DFT results

* CaSnSe2 in R-3m, no. 166: DFT (PBEsol) (remark: without LO-TO splitting) ω_max(Γ) 204 cm^-1
* La3FeBi in R3m, no. 160, biaxially strained by +2% in the (0001) plane: DFT (PBEsol) (remark: without LO-TO splitting) ω_max(Γ) 122 cm^-1
* CV2 in P-3m1, +3% uniaxial strain along [0001]: DFT (LDA) (remark: without LO-TO splitting) ω_max(Γ) 708 cm^-1
* W2GeC in P6_3/mmc, no. 194, at the lattice parameters of Nb2GeC: PET-OMat-S (machine-learned potential) (remark: without LO-TO splitting) ω_max(Γ) 529 cm^-1
* PbGe2Si2 in Imm2, on the lattice of SnGe2Si2: DFT (PBEsol) (remark: without LO-TO splitting) ω_max(Γ) 452 cm^-1
* Ag3CuIn2 in Pm, no. 6: hybrid DFT (HSE06) (remark: without LO-TO splitting) ω_max(Γ) 165 cm^-1
* TiCoGe in P-62m, no. 189: PET-OMat-S (machine-learned potential) (remark: without LO-TO splitting) ω_max(Γ) 303 cm^-1
* rutile SnO2 in P42/mnm, at 4.5 GPa: hybrid DFT (HSE06) (remark: without LO-TO splitting) ω_max(Γ) 802 cm^-1; vs measured: SnO2 (rutile, P42/mnm) at ambient pressure: highest zone-centre phonon = 779.5 cm⁻¹ (powder, 80 K, Raman spectroscopy)
* AlB3As4 in R3m, no. 160, under 4 GPa: DFT (PBEsol) (remark: without LO-TO splitting) ω_max(Γ) 695 cm^-1
* LaCo2PbSi in I4mm, no. 107: DFT (PBEsol) (remark: without LO-TO splitting) ω_max(Γ) 401 cm^-1
* CaIrAl4Si2 in P4/mmm: DFT (PBEsol) (remark: without LO-TO splitting) ω_max(Γ) 452 cm^-1
* TiAu2 in I4/mmm, no. 139, +2.4% axial strain along [100] at fixed cross-section: DFT (PBEsol) (remark: without LO-TO splitting) ω_max(Γ) 219 cm^-1
* Na2PbSnCl6 in R3, no. 146: DFT (r2SCAN) (remark: without LO-TO splitting) ω_max(Γ) 232 cm^-1
* TaVIr2 in I-4m2: DFT (r2SCAN) (remark: without LO-TO splitting) ω_max(Γ) 276 cm^-1
* SnC in Imm2, no. 44: DFT (LDA) (remark: without LO-TO splitting) ω_max(Γ) 1040 cm^-1
* NiAu2Zn in Pmmm, no. 47: DFT (PBEsol) (remark: without LO-TO splitting) ω_max(Γ) 209 cm^-1